{"formula": "Co4 Cu1 Ni3", "sg": "Pmmm, orthorhombic", "case": "+3% axial strain in the [010] direction", "xc": "PET-OMat-S (machine-learned potential)", "energy relative to the unstrained structure [meV per atom]": 5.339, "uniaxial stress (tension positive) [GPa]": 5.423}
{"formula": "In3 Te4", "sg": "R-3m, rhombohedral", "xc": "DFT-LDA", "volume per atom [Å³/atom]": 29.6}
{"formula": "MnPtSb", "sg": "F-43m", "lab value": "saturation moment per atom 1.38 μB (C1b, 0 K, slowly cooled from 850 C, ordered)", "xc": "hybrid DFT (HSE06)", "magnetic moment [μ_B/atom]": 1.43}
{"formula": "ordered Sn0.75Si0.25O2", "sg": "R-3, rhombohedral", "case": "constrained to the Sn3GeO8 lattice", "xc": "DFT (PBEsol)", "frequency of the lowest Γ-point optical mode (negative values denote imaginary frequencies) [cm-1]": 78.22}
{"formula": "Tl9Sb2AsS9", "sg": "P3m1", "case": "+3% biaxial strain in the (11-20) plane, other dimensions held", "xc": "revPBE", "remark": "doubtful", "electron band mass [m_0]": 0.45}
{"formula": "Cr3Si-type V3As", "case": "+0.5% (110) biaxial strain", "xc": "DFT (PBE)", "frequency of the lowest Γ-point optical mode (negative values denote imaginary frequencies) [cm-1]": 142.5}
{"formula": "ordered Sc0.6In0.4N", "sg": "C2/m, monoclinic", "xc": "DFT (PBE)", "calculated Eg (direct) [eV]": 1.402}
{"formula": "MgZnO2", "sg": "C2/m", "xc": "DFT (PBEsol)", "frequency of the lowest Γ-point optical mode (negative values denote imaginary frequencies) [cm-1]": 146.9, "average ε∞": 4.140, "static refractive index n(0) averaged over directions": 2.035}
{"formula": "Ce2RuBiO6", "sg": "P4/mmm", "xc": "SevenNet-0 (machine-learned potential)", "formation energy [eV/atom]": -1.61}
{"formula": "Al1 N2 Y1", "sg": "I41/amd, tetragonal", "xc": "MS2", "electron band mass [m_0]": 0.34}
{"formula": "C1 Ge1 Pb2", "sg": "Cm, monoclinic", "case": "-3% (100) biaxial strain", "xc": "PET-MAD-S 1.6 (machine-learned potential)", "energy relative to the unstrained structure [meV per atom]": 11.40, "average in-plane stress (σxx + σyy)/2 (tensile > 0) [GPa]": -2.558}
{"formula": "B-Ta2O5", "lab value": "Ta2O5 (Pmmm): volume 12.73 Å³/atom (diffraction)", "xc": "DFT (PBE)", "volume per atom [Å³/atom]": 12.4}
{"formula": "Al1 O6 Sc2 Ti1", "sg": "Fm-3m, cubic", "xc": "DFT (PBEsol)", "remark": "doubtful", "near-Fermi-level density of states (DOS, window half-width ≈ 0.2 eV) [states/eV per atom]": 0.428}
{"formula": "Li3 O4 Ta1", "sg": "Pmn21, orthorhombic", "xc": "DFT (r2SCAN)", "remark": "doubtful", "hole conductivity effective mass (directional harmonic mean) [m_0]": 3.587}
{"formula": "C2 In2 Mn3 Ru3", "sg": "P4mm, tetragonal", "xc": "DFT (PBEsol)", "near-Fermi-level density of states (DOS, window half-width ≈ 0.2 eV) [states/eV per atom]": 0.647, "spin polarisation in the vicinity of the Fermi level [%]": -20.77, "largest local magnetic moment (spin contribution) [μB]": 2.541}
{"formula": "B1 Ga1 N2", "sg": "P-62m, hexagonal", "xc": "vdW-DF", "electron band mass [m_0]": 0.39}
{"formula": "W2S3Se", "case": "sheet, +3% biaxial strain in its plane", "xc": "DFT (PBE)", "calculated Eg (direct) [eV]": 1.397}
{"formula": "Cs2SnBr2I4", "sg": "Imm2", "case": "-1.6% uniaxial strain along [001]", "lab value": "Cs2SnBr2I4 (alloy, Fm-3m): band gap 1.4 eV (film, from diffuse reflectance spectra)", "xc": "LAK", "calculated band-gap energy [eV]": 0.92}
{"formula": "CoNiBr4", "case": "sheet", "xc": "DFT (r2SCAN)", "E_vac − E_VBM [eV]": 6.75}
{"formula": "Cu1 K1 S3 Zr1", "sg": "Cmcm, orthorhombic", "case": "+1% (100) biaxial strain", "lab value": "unstrained Cu1 K1 S3 Zr1 (Cmcm): band gap 1.4 eV (powder, diffuse reflectance)", "xc": "DFT (PBE)", "calculated Eg (direct) [eV]": 0.584}
{"formula": "Ag", "sg": "Cmcm, orthorhombic", "xc": "RPBE", "remark": "doubtful: it includes the strain energy of another functional's geometry", "energy relative to fcc [meV per atom]": 94.66}
{"formula": "Fe1 Mn1 Te2", "case": "free-standing 2D crystal", "xc": "hybrid DFT (HSE06)", "remark": "doubtful: this k-mesh is coarse for a metal", "work function Φ [eV]": 4.81}
{"formula": "In1 N3 Y2", "sg": "P-3m1, trigonal", "xc": "DFT (PBEsol)", "formation energy [eV/atom]": -1.18}
{"formula": "Ba4 O15 Pb1 Sn5", "sg": "P4/mmm, tetragonal", "xc": "DFT (PBE)", "calculated Eg (direct) [eV]": 1.194}